Simulation summary

| compound | space group | system | method | remark | result | experiment |
|---|---|---|---|---|---|---|
| VNi$_2$PO$_7$ | No. 8 | moments aligned in the same direction | PBEsol | - | maximum local spin moment 1.539 μB | - |
| CuSeO$_3$ | No. 11 | - | HSE06 | - | maximum local spin moment 0.737 μB | CuSeO3 (monoclinic, P21/c): ordered moment = 0.46 μB (for Cu, 1.5 K, neutron diffraction) |
| MnBe$_3$KF$_9$ | No. 188 | - | r2SCAN | - | maximum local spin moment 4.650 μB | - |
| Zr$_2$Pr$_2$O$_5$S$_2$ | No. 139 | +3% biaxial strain parallel to (001), zero out-of-plane strain | HSE06 | - | maximum local spin moment 1.906 μB | - |
| Na3PuO4 | Fmmm | +1.2% biaxial strain in the (001) plane | r2SCAN | - | maximum local spin moment 3.355 μB | - |
| CrCa$_2$O$_3$Br | No. 129 | - | LDA+U | not the ground state | maximum local spin moment 2.808 μB | - |
| HoNaRbKF$_6$ | No. 131 | - | PBEsol | - | maximum local spin moment 3.842 μB; ΔE vs. F$\bar{4}$3m order 54.51 meV atom⁻¹ | - |
| trigonal BaNiO2 | P3121 | spins up-up-down | r2SCANh | - | maximum local spin moment 1.616 μB | - |
| KNaPuCl6 | Cm | +1% biaxial strain in the (001) plane | HSE06 | - | maximum local spin moment 4.246 μB | - |
| CrAlCa$_2$F$_{10}$ | No. 2 | at 6 GPa | PBEsol | - | maximum local spin moment 2.692 μB | - |
| AlFeRu$_2$ | No. 225 | tetrahedral spin order | HSE06 | - | maximum local spin moment 3.471 μB | - |
| InIrSr$_2$O$_6$ | No. 12 | - | HSE06 | - | maximum local spin moment 1.275 μB | - |
| CsDySe$_2$ | No. 166 | constrained to the DyTlSe$_2$ lattice | HSE06 | - | maximum local spin moment 4.904 μB | - |
| V$_2$CuO$_6$ | No. 38 | - | B3PW91 | - | maximum local spin moment 0.732 μB | V2CuO6 (triclinic, P-1): ordered moment = 0.7 μB (for Cu, 0 K, powder neutron diffraction with NMR extrapolation) |
| Ba2NbMoO6 | Fm-3m | at 20 GPa | PBEsol | not the ground state | maximum local spin moment 0.003 μB | - |
| CoMgC$_4$N$_4$Se$_4$ | No. 82 | - | r2SCAN | - | maximum local spin moment 2.553 μB | - |